First-principles data

Hf3Zn2In (No. 123), +0.5% strain applied along the [001] axis / DFT (r2SCAN) / lowest optical phonon at the zone centre (negative if imaginary): 63.20 cm⁻¹
Mg5ZnSe6 (No. 8) / hybrid DFT (HSE06) / computed band gap: 3.26 eV
ordered Hg0.25Cd0.75S0.5Te0.5 (No. 156) / DFT (r2SCAN) (remark: doubtful: the gap is so narrow that the bands may be crossed or inverted) / computed band gap: 0.12 eV
ZnAu (No. 166), superlattice with a 1 + 1 repeat / optB88-vdW / computed band gap: 0.00 eV; vs lab value: ZnAu (CsCl type, Pm-3m): band gap 0 eV (a metal, no gap)
Y2ScCu3O6 (No. 12) / DFT (r2SCAN) / static dielectric constant: 11.2
WPt (No. 51) / MS-PBEl / volume: 15.0 Å³ per atom
ordered In0.25Ga0.25Al0.5Sb0.75As0.25 (No. 8) / MACE-MPA-0 (machine-learned potential) / bulk modulus: 49 GPa
zinc-blende mercury selenide (No. 216) / N12-SX / volume: 29.6 Å³ per atom; vs lab value: volume 27.98 Å³/atom (diffraction)
Rh5Ni (P4/mmm), -2% uniaxial strain along [001] / hybrid DFT (HSE06) (remark: without LO-TO splitting) / highest zone-center phonon: 286 cm⁻¹
Na2LiTlI4 (No. 65), under biaxial strain of +0.5% in the (010) plane / DFT (PBEsol) / lowest optical phonon at the zone centre (negative if imaginary): 31.41 cm⁻¹ / mean electronic relative permittivity: 4.407 / long-wavelength refractive index (mean over directions): 2.099
B3 beryllium selenide / HSE06+BSE / refractive index at 589 nm with excitons: 2.628
Pd2Si (Fm-3m) / MACE-MPA-0 (machine-learned potential) / volume: 15.7 Å³ per atom; vs lab value: Pd2Si (P-62m): volume 13.94 Å³/atom (diffraction)